Within r2SCAN meta-GGA, CrB-type CaSi is found to have a formation energy of -0.6 eV/atom. In experiments on it, the formation enthalpy is -99.21 kJ/mol (powder, 298 K, Knudsen effusion mass spectrometry and microbalance).
bismuthinite (Bi2S3) was studied in r²SCAN+rVV10, where its formation energy equals -0.5 eV/atom. Experimentally, it has a formation enthalpy of -143.1 kJ/mol (bismuthinite).
RaBaSb (I4/mmm) was studied in r²SCAN+rVV10, where its formation energy equals -1.0 eV/atom.
Within r2SCAN meta-GGA, CuIn (P6/mmm) is found to have a formation energy of -0.1 eV/atom.
HfOS (R-3m) was studied in r2SCAN meta-GGA, where its formation energy equals -2.8 eV/atom.
K3SBr (Pm-3m) was studied in r²SCAN+rVV10, where its formation energy equals -1.4 eV/atom.
AgInSe2 (R-3m) was studied in r2SCAN meta-GGA, where its formation energy equals -0.5 eV/atom. As measured, AgInSe2 (I-42d) has a formation enthalpy of -241.8 kJ/mol.
Within r²SCAN+D4, BiTeBr (P3m1) is found to have a formation energy of -0.6 eV/atom. In the lab, it shows a formation enthalpy of -127.2 kJ/mol, or -0.4394 eV/atom (298 K, from decomposition vapour pressure data).
CsCdIBr2 (P4/mmm) was studied in r²SCAN+rVV10, where its formation energy equals -1.4 eV/atom.
Within r2SCAN meta-GGA, AlVBPO8 (P2) is found to have a formation energy of -2.6 eV/atom.
Ba2TiSnO6 (Fm-3m) was studied in HSE06 hybrid DFT, where its formation energy equals -2.7 eV/atom.
Rb2TlPb3F9 (P3c1) was studied in r2SCAN meta-GGA, where its formation energy equals -2.5 eV/atom.
Li2NiCoO4 (P2/m) was studied in r²SCANh, where its formation energy equals -1.7 eV/atom.
Within DFT (PBEsol), SrAlSi3 (I4mm) is found to have a formation energy of -0.2 eV/atom.
Within r2SCAN meta-GGA, CsAgCl2 (Cmcm) is found to have a formation energy of -1.5 eV/atom.
Within r2SCAN meta-GGA, Zr5Ir3C (P6_3/mcm) is found to have a formation energy of -0.8 eV/atom.
Within r²SCAN+rVV10, HgPt2Te4 (Fd-3m) is found to have a formation energy of -0.3 eV/atom.
Within r2SCAN meta-GGA, SrSn2N2 (R3m) is found to have a formation energy of -0.3 eV/atom.
Li3Ca2MgAs3 (R3m) was studied in r²SCAN+rVV10, where its formation energy equals -1.1 eV/atom.
LaCd2SbO6 (R-3) was studied in r2SCAN meta-GGA, where its formation energy equals -2.0 eV/atom.
Ho2RuGa (P4/mmm) was studied in r2SCAN meta-GGA, where its formation energy equals -0.6 eV/atom.
Within r2SCAN meta-GGA, CsKMg2F6 (Fm-3m) is found to have a formation energy of -3.5 eV/atom.
Within r2SCAN meta-GGA, Pb(HCO2)(OH) (P-1) is found to have a formation energy of -1.1 eV/atom.
Li2RhGa (F-43m) was studied in r2SCAN meta-GGA, where its formation energy equals -0.5 eV/atom.
Within r2SCAN meta-GGA, KBaPt6Ge2 (I4mm) is found to have a formation energy of -0.6 eV/atom.
Mo3P (I-42m) was studied in r2SCAN meta-GGA, where its formation energy equals -0.4 eV/atom.
Within r²SCAN+rVV10, CsPCl6 (C2/c) is found to have a formation energy of -1.2 eV/atom.
Within r2SCAN meta-GGA, SrZnPH (P3m1) is found to have a formation energy of -0.8 eV/atom.
Within DFT (PBE), MgPtSi (Pnma) is found to have a formation energy of -0.7 eV/atom.
TaP (P-6m2) was studied in r2SCAN meta-GGA, where its formation energy equals -1.0 eV/atom.
Within r2SCAN meta-GGA, Ba6WO6(O2)3 (R-3) is found to have a formation energy of -2.4 eV/atom.
Within r2SCAN meta-GGA, SrAl2Ge2 (P-3m1) is found to have a formation energy of -0.5 eV/atom.